DFT results

Within PBE, Tb6Ni6As17 (space group I-43m) is found to have a lattice constant a of 10.43 Å.
Within r2SCAN, ZrNb3Ru (space group R3m) is found to have a lattice constant a of 4.650 Å, a lattice constant c of 14.08 Å, a density of 8.898 g/cm³ and a mean distance to the nearest neighbour of 2.761 Å.
TaMo2Si2C5 (space group P3m1) was studied in r2SCAN, where its lattice constant a equals 3.160 Å, its lattice constant c equals 13.88 Å, its density equals 6.768 g/cm³ and its mean distance to the nearest neighbour equals 1.957 Å.
Fe2Rh5Pt (space group I4/mmm) (+3% biaxial strain parallel to (001)) was studied in r2SCAN, where its lattice constant a equals 5.535 Å, its lattice constant c equals 7.332 Å, its density equals 12.14 g/cm³, its mean distance to the nearest neighbour equals 2.681 Å, its shortest distance from Rh to its first shell of neighbours equals 2.681 Å and its longest distance from Rh to its first shell of neighbours equals 2.768 Å.
Mn3AlTe6 (space group Pm) (at p = 3 GPa) was studied in PBEsol, where its lattice constant a equals 6.719 Å, its lattice constant b equals 3.874 Å, its lattice constant c equals 9.313 Å, its density equals 6.703 g/cm³, its mean distance to the nearest neighbour equals 2.618 Å and its shortest distance from Te to its first shell of neighbours equals 2.543 Å.
Within PBEsol, Mn3Si (space group P63/mmc) (spins parallel) is found to have a lattice constant a of 4.995 Å, a lattice constant c of 4.042 Å, a density of 7.335 g/cm³ and a mean distance to the nearest neighbour of 2.470 Å. Experiment gives Mn3Si (cubic, Fm-3m) a density of 6.6 g/cm³.
Within PBEsol, thulium oxyselenide (space group P-3m1) is found to have a lattice constant a of 3.736 Å, a lattice constant c of 6.784 Å, a density of 9.089 g/cm³ and a mean distance to the nearest neighbour of 2.366 Å. When Tm2O2Se (P-3m1) is measured, a = 3.774 Å (single crystal, 100 K, single-crystal X-ray diffraction).
Ta2Cr2AlC3 (space group P6_3/mmc) (+0.5% biaxial strain parallel to (0001)) was studied in PBEsol, where its lattice constant a equals 3.039 Å, its lattice constant c equals 22.61 Å, its density equals 9.710 g/cm³, its mean distance to the nearest neighbour equals 2.152 Å, its shortest distance from C to its first shell of neighbours equals 1.970 Å and its longest distance from C to its first shell of neighbours equals 2.215 Å.
Within r2SCAN, In2CN2O2 (space group P63/mmc) is found to have a lattice constant a of 3.500 Å, a lattice constant c of 16.55 Å, a density of 5.707 g/cm³ and a mean distance to the nearest neighbour of 1.735 Å.
AuBe5-type UNi5 (+3% biaxial strain parallel to (111)) was studied in r2SCAN, where its lattice constant a equals 6.774 Å, its density equals 11.38 g/cm³, its mean distance to the nearest neighbour equals 2.477 Å, its shortest distance from U to its first shell of neighbours equals 2.766 Å, its longest distance from U to its first shell of neighbours equals 2.979 Å and its strain normal to the (111) plane equals -2.601 %. In the lab, unstrained UNi5 (UNi5 type (AuBe5 type), cubic, F-43m) shows a = 6.78 Å (X-ray diffraction). In the lab, unstrained UNi5 (face-centered cubic, F-43m) shows a density of 11.31 g/cm³.
Within r2SCAN, Ni4B3 (space group Pnma) (at 6 GPa) is found to have a lattice constant a of 11.76 Å, a lattice constant b of 2.960 Å, a lattice constant c of 6.470 Å, a density of 7.880 g/cm³, a mean distance to the nearest neighbour of 1.974 Å and a shortest distance from Ni to its first shell of neighbours of 1.994 Å. Measurements on Ni4B3 (Pnma) find a = 11.954, b = 2.982, c = 6.568 Å (diffraction, on the paper's own axes). Measurements on Ni4B3 (o-Ni4B3, orthorhombic, Pnma) at ambient pressure find a density of 7.55 g/cm³.
Within r2SCAN, La2Ni2SnSiAs2 (space group P4mm) (+0.5% biaxial strain in the (001) plane) is found to have a lattice constant a of 4.229 Å, a lattice constant c of 9.752 Å, a density of 6.586 g/cm³, a mean distance to the nearest neighbour of 2.578 Å, a shortest distance from Sn to its first shell of neighbours of 2.506 Å and a longest distance from Sn to its first shell of neighbours of 2.631 Å.
Within r2SCAN, Y3Pd2Al7 (space group R-3m) (+2% uniaxial strain along [0001]) is found to have a lattice constant a of 5.458 Å, a lattice constant c of 26.48 Å, a density of 4.873 g/cm³, a mean distance to the nearest neighbour of 2.758 Å, a shortest distance from Pd to its first shell of neighbours of 2.587 Å and a longest distance from Pd to its first shell of neighbours of 2.647 Å.
Cu5Zn2Ga (space group I4/mmm) (ε_[110] = +2.4%, uniaxial) was studied in r2SCAN, where its lattice constant a equals 3.851 Å, its lattice constant c equals 13.34 Å, its density equals 8.699 g/cm³, its mean distance to the nearest neighbour equals 2.535 Å, its shortest distance from Zn to its first shell of neighbours equals 2.535 Å and its longest distance from Zn to its first shell of neighbours equals 2.731 Å.
Mn5Co6Al (space group Cmmm) was studied in PBEsol, where its lattice constant a equals 3.970 Å, its lattice constant b equals 11.91 Å, its lattice constant c equals 5.626 Å, its density equals 8.178 g/cm³ and its mean distance to the nearest neighbour equals 2.416 Å.
CaLaPt2Ni6B2 (space group P6/mmm) (-1% biaxial strain in the (0001) plane) was studied in r2SCAN, where its lattice constant a equals 5.105 Å, its lattice constant c equals 7.078 Å, its density equals 9.804 g/cm³, its mean distance to the nearest neighbour equals 2.260 Å, its shortest distance from La to its first shell of neighbours equals 2.947 Å and its longest distance from La to its first shell of neighbours equals 2.947 Å.
SrPdBr6 (space group R-3) (ε_[1-100] = +1%, uniaxial) was studied in HSE06, where its lattice constant a equals 6.810 Å, its lattice constant c equals 18.82 Å, its density equals 4.467 g/cm³, its mean distance to the nearest neighbour equals 2.555 Å, its shortest distance from Br to its first shell of neighbours equals 2.471 Å and its longest distance from Br to its first shell of neighbours equals 2.472 Å.
HfTeHI (space group R3m) was studied in HSE06+D3, where its lattice constant a equals 3.715 Å, its lattice constant c equals 22.48 Å, its density equals 8.044 g/cm³, its mean distance to the nearest neighbour equals 2.519 Å, its shortest distance from Hf to its first shell of neighbours equals 2.146 Å and its longest distance from Hf to its first shell of neighbours equals 2.146 Å.
Within r2SCAN, ZrCoNiZn (space group F222) (+3% biaxial strain parallel to (110)) is found to have a lattice constant a of 5.935 Å, a lattice constant b of 5.625 Å, a lattice constant c of 6.759 Å, a density of 8.073 g/cm³, a mean distance to the nearest neighbour of 2.652 Å and a shortest distance from Co to its first shell of neighbours of 2.652 Å.
Within r2SCAN, molybdenum phosphide (space group P-6m2) (+2% biaxial strain parallel to (11-20)) is found to have a lattice constant a of 3.273 Å, a lattice constant c of 3.245 Å, a density of 7.124 g/cm³, a mean distance to the nearest neighbour of 2.473 Å, a shortest distance from P to its first shell of neighbours of 2.473 Å and a longest distance from P to its first shell of neighbours of 2.491 Å. In experiments on unstrained MoP (P-6m2), the density is 7.271 g/cm³ (X-ray). In experiments on unstrained MoP (hP2, P-6m2), a = 3.23 Å.
Zr2PdSi2 (space group Immm) (at p = 3 GPa) was studied in r2SCAN, where its lattice constant a equals 3.788 Å, its lattice constant b equals 5.375 Å, its lattice constant c equals 8.198 Å, its density equals 6.865 g/cm³, its mean distance to the nearest neighbour equals 2.541 Å and its shortest distance from Pd to its first shell of neighbours equals 2.423 Å.
MoSiGe (space group P3212) (-1.5% biaxial strain in the (11-20) plane) was studied in r2SCAN, where its lattice constant a equals 4.652 Å, its lattice constant c equals 6.579 Å, its density equals 7.857 g/cm³, its mean distance to the nearest neighbour equals 2.566 Å, its shortest distance from Ge to its first shell of neighbours equals 2.561 Å and its longest distance from Ge to its first shell of neighbours equals 2.757 Å.
Within HSE06, SrTlO6Br (space group P312) is found to have a lattice constant a of 5.392 Å and a lattice constant c of 5.193 Å.
Within r2SCAN, TiHfN2 (space group R-3m) is found to have a lattice constant a of 3.117 Å, a lattice constant c of 15.11 Å, a density of 9.973 g/cm³, a mean distance to the nearest neighbour of 2.188 Å, a shortest distance from Hf to its first shell of neighbours of 2.213 Å and a longest distance from Hf to its first shell of neighbours of 2.213 Å.